DFT results

Compound; Symmetry; System; Functional; Remark; Result; measured
O₄SiTi; Cmmm, orthorhombic; (100) facet, 12.6 Å thick film; PBE; -; E_vac − E_VBM 7.56 eV; -
wolframite InO₄Ta; -; (010) facet, 11.6 Å thick film; optB86b-vdW; -; E_vac − E_CBM 4.06 eV; -
Ba2HF3; R3m; (11-20) surface, 8.7 Å film; PBEsol; -; E_vac − E_CBM 0.72 eV; -
alpha-Ga₂O₃; R3̄c, rhombohedral; (0001) facet, 9.0 Å thick film; HSE06@PBE; -; calculated direct gap E_g,dir 4.668 eV; bulk Ga2O3 (α (corundum), R-3c): smallest direct gap = 5.3 eV
CdS₂Zn; P4̄m2, tetragonal; Zn_Cd[0], 32-atom cell, chemical potentials of the pure elements; PET-OMat-S (machine-learned potential); -; defect formation enthalpy ΔH_f -0.31 eV; -
AlCu₃; P2₁/m, monoclinic; V_Cu[0] (next to 5 Al and 7 Cu), cell size N_atoms = 32; r2SCAN; -; electronic density of states near the Fermi level (within about 0.4 eV) 0.276 states/eV per atom; -
dhcp Co; -; (0001) facet, 4.0 Å thick film; r2SCAN; -; E_vac − E_F 4.98 eV; Co (hcp, P63/mmc): work function = 5.1 eV ((0001) face, 300 K, photoemission)
BrCu₂Se; R3m, rhombohedral; Cl_Br, Cl doping level: 14.3%; r2SCAN; -; electronic density of states near the Fermi level (within about 0.4 eV) 0.533 states/eV per atom; -
α-PbF2; Pnma; (001) surface, 15.7 Å film; r2SCAN; -; E_vac − E_VBM 6.79 eV; -
CHfNW; P3m1, trigonal; C_N[0], cell size N_atoms = 36; LAK; -; electronic density of states near the Fermi level (within about 0.4 eV) 0.388 states/eV per atom; -
AlAs₄Ga₄P; Cm, monoclinic; P_As[0] (site 1 of 4), cell size N_atoms = 30; PBEsol; -; "average outward relaxation of the first-neighbor shell around the defect -0.064 Å; maximum host-atom displacement 0.065 Å"; -
AgCl₆CrCs₂; P3̄m1, trigonal; V_Cl[0], cell size N_atoms = 30; HSE06; -; "calculated HOMO-LUMO gap 2.391 eV; total magnetic moment per cell 10 Bohr magnetons; maximum spin magnetic moment on a single atom 3.683 Bohr magnetons"; -
AgAu; P4/mmm, tetragonal; (101) facet, 9.4 Å thick film; PBEsol; -; "average nearest-neighbor distance 2.854 Å; separation of the film's two opposite outermost atomic planes 7.071 Å; shortest interatomic distance 2.854 Å"; -
CoRuSi₂; P2₁, monoclinic; -; PBE; -; "electronic density of states near the Fermi level (within about 0.2 eV) 0.365 states/eV per atom; degree of spin polarisation around E_F -17.53 %; maximum spin magnetic moment on a single atom 0.751 Bohr magnetons"; -
NbRu2Al; Fm-3m; -; optB88-vdW; -; calculated band-gap energy 0.00 eV; -
SSeSn; C2/m, monoclinic; freestanding sheet, 2L; PBEsol+D3; -; E_vac − E_VBM 6.28 eV; -
Mg2GaVP4; I-4; -; PBEsol; -; calculated HOMO-LUMO gap 0.000 eV; -
MoGeSi; I4mm; (110) surface, 9.1 Å film; LDA; -; electronic density of states near the Fermi level (within about 0.2 eV) 0.545 states/eV per atom; -
AlGa₃In₂N₆; P3m1, trigonal; Al_In[0] (site 2 of 2), cell size N_atoms = 36; B3LYP; -; "calculated largest gap near E_F 2.303 eV; calculated HOMO-LUMO gap 2.303 eV"; -
YGaO3; I4/mcm; -; LDA; -; volume per atom 10.7 A^3/atom; -
Al₂As₂GaP; Cm, monoclinic; -; PBE; -; "harmonic average of the effective mass of holes over crystal directions 0.218 m_e; Voigt–Reuss–Hill shear modulus 42.70 GPa; VRH Young's modulus 106.5 GPa; maximum zone-centre vibrational frequency of the computational cell 405.1 cm⁻¹; formation energy referenced to the Imm2 phases of GaAl₂P₃ and GaAl₂As₃ 2.793 meV atom⁻¹"; -
Ge2SSe3; P3m1; -; PBE+D3(BJ); -; electronic density of states near the Fermi level (within about 0.4 eV) 0.246 states/eV per atom; -
MgCdSnSiO6; R3; -; r2SCANh; -; "calculated largest gap near E_F 3.923 eV; calculated HOMO-LUMO gap 3.923 eV"; -
C₅Si₄Ta; Imm2, orthorhombic; P_Si (site 2 of 2), P doping level: 12.5%; PBEsol; -; electronic density of states near the Fermi level (within about 0.4 eV) 0.229 states/eV per atom; -
Al₂Ga₂O₈Si; C2/m, monoclinic; -; PBE; -; "lattice constant a 12.14 Å; unit-cell parameter b 2.919 Å; cell length c 9.273 Å"; -
SSeW; -; freestanding sheet; r2SCAN; doubtful; E_vac − E_VBM 5.27 eV; -
Bi₂GaSbTe₆; Cm, monoclinic; -; rev-vdW-DF2; -; formation energy from the elements -0.17 eV/atom; -
Ir₂Si₂TaZr; Pmn2₁, orthorhombic; (100) facet, 7.7 Å thick film; PET-OMat-S (machine-learned potential); -; γ_surf 2.47 J m⁻²; -
Ge₄SiSn; P1, triclinic; As_Sn, 1 of 6 replaced; PBEsol; doubtful; energy of substitution 0.35 eV; -
OPb₂S; -; freestanding sheet; SCAN; -; E_vac − E_CBM 2.91 eV; -
B₄LaRu₆Y; P6/mmm, hexagonal; -; PBE; -; volume per atom 13.5 A^3/atom; -
Mg₂SSe; Cm, monoclinic; V_Mg[0] (site 6 of 6), 36-atom cell, chemical potentials of the pure elements; r2SCAN; -; defect formation enthalpy ΔH_f 5.69 eV; -